1. (1 1 0)-oriented SnPbO<sub>2</sub> surface [Imma], 3.9 Å slab: PBE mean distance to the closest neighbouring atom 2.145 angstrom, separation of the film's two opposite outermost atomic planes 2.103 angstrom, minimum interatomic distance 2.094 angstrom
2. ZnGaInO<sub>4</sub> [R3m]: PBE unit-cell edge length a 3.354 angstrom, length of lattice vector c 26.10 angstrom, ρ<sub>calc</sub> 6.151 g/cm3, mean distance to the closest neighbouring atom 2.008 angstrom, minimum interatomic distance 1.936 angstrom; vs expt.: ZnGaInO4 (R-3m): density = 6.1 g/cm³ (single crystal, epitaxial film, X-ray reflectivity)
3. (1 0 0)-oriented PbSnBa<sub>2</sub>O<sub>6</sub> surface [I4/m], 8.9 Å slab: r2SCAN surface energy γ 1.09 J m-2
4. LaOs2Si2 [I4/mmm]: r2SCAN+rVV10 electronic density of states near the Fermi level (within about 0.2 eV) 0.450 states/eV per atom
5. Ni<sub>2</sub>CoSi<sub>6</sub> [P-3m1], As incorporated on the Si sublattice (next to 3 Co, 1 Ni and 6 Si), 1/24 substitution: PET-OMat-S (machine-learned potential) substitution energy 0.95 eV
6. SnZrTe<sub>4</sub> [P2/m], nanosheet, 2-layer slab: optB88-vdW work function φ 5.26 eV
7. Al<sub>3</sub>Co [R-3m]: r2SCAN magnetic moment per atom 0.21 μB per atom
8. Al<sub>2</sub>GaInS<sub>6</sub> [R3]: PBEsol+D3(BJ) calculated E<sub>gap</sub> 1.59 eV
9. Al<sub>6</sub>As<sub>3</sub>Sb<sub>2</sub>P [Cm]: PBEsol mean Sb–neighbor distance (4 nearest neighbors) 2.627 angstrom, mean P–neighbor distance (4 nearest neighbors) 2.381 angstrom
10. α-SnO: PBE+D3(BJ) unit-cell edge length a 3.822 angstrom, length of lattice vector c 4.739 angstrom, ρ<sub>calc</sub> 6.462 g/cm3, mean distance to the closest neighbouring atom 2.235 angstrom, mean interlayer distance 4.739 angstrom; vs expt.: a = 3.796 Å (litharge type (B10)), density = 6.446 g/cm³ (tetragonal)
11. Ni<sub>2</sub>CoFeB<sub>4</sub> [Pm], neutral Fe on the Ni site (site 2 of 2), cell size N<sub>atoms</sub> = 32: LDA average outward relaxation of the first-neighbor shell around the defect -0.030 angstrom, maximum host-atom displacement Δr<sub>max</sub> 0.046 angstrom
12. Sb4SeTe5 [P1], neutral Sb vacancy (site 2 of 4), 30-atom cell, from the pure elements: PET-MAD-S 1.6 (machine-learned potential) ΔE<sub>f</sub> 1.23 eV
13. (1 1 0)-oriented LiGd surface [Pm-3m], 5.2 Å slab: PW91 max. atomic spin moment m<sub>s</sub> 7.989 μ_B
14. In<sub>2</sub>Si<sub>2</sub>O<sub>7</sub> [Fd-3m]: SevenNet-0+D3(BJ) (machine-learned potential) volume 9.7 A^3/atom; vs expt.: In2Si2O7 (C2/m): volume = 11.89 Å³/atom (300 K, diffraction)
15. Ge<sub>2</sub>P<sub>2</sub>Te [P-3m1]: LDA electronic density of states near the Fermi level (within about 0.2 eV) 0.417 states/eV per atom
16. Sn<sub>2</sub>GeSiO<sub>8</sub> [I-4], neutral missing Sn atom (8-fold site), cell size N<sub>atoms</sub> = 24: PBEsol total spin magnetic moment of the cell 4 μ_B, max. atomic spin moment m<sub>s</sub> 0.449 μ_B
17. WSSe [Imm2], nanosheet, 1L nanosheet: PBE+D3(BJ) cleaving energy 0.57 J m-2
18. (0 1 0)-oriented Ag<sub>2</sub>O<sub>3</sub> surface [Fdd2], 6.5 Å slab: PBE surface energy γ 0.95 J m-2
19. Ti<sub>2</sub>HfN<sub>3</sub> [P-3m1], Cl incorporated on the N sublattice (next to 6 Ti), 1/12 substitution: PBEsol unit-cell edge length a 3.110 angstrom, length of lattice vector c 7.534 angstrom, mean distance between the dopant and its 6 nearest neighbours 2.406 angstrom, relative change in volume per atom 4.871 %
20. (1 0 0)-oriented Zn<sub>5</sub>S<sub>2</sub>Se<sub>2</sub>Te surface [Imm2], 8.0 Å slab: PBEsol ionization energy 5.24 eV
21. rutile SnO<sub>2</sub> [P4<sub>2</sub>/mnm]: PBE0@PBE calculated maximum bandgap in the neighbourhood of the Fermi energy 3.486 eV, calculated occupied-unoccupied gap 3.486 eV; vs expt.: band gap = 3.5 eV (n-type electrode)
22. NaFeO2 [C2/m]: PBE max. atomic spin moment m<sub>s</sub> 3.687 μ_B; vs expt.: NaFeO2 (β, Pna21): ordered moment = 4.2 μB (for Fe, 290 K)
23. WS<sub>2</sub>, P incorporated on the S sublattice in a sheet, 1/24 substitution: PBE (remark: doubtful) work function φ 5.65 eV
24. diamond cubic Si [Fd-3m], (001) surface, 8.2 Å film, hydrogen-capped: PBE calculated E<sub>gap</sub> 1.49 eV; vs expt.: bulk Si (cubic, Fd-3m): band gap = 1.11 eV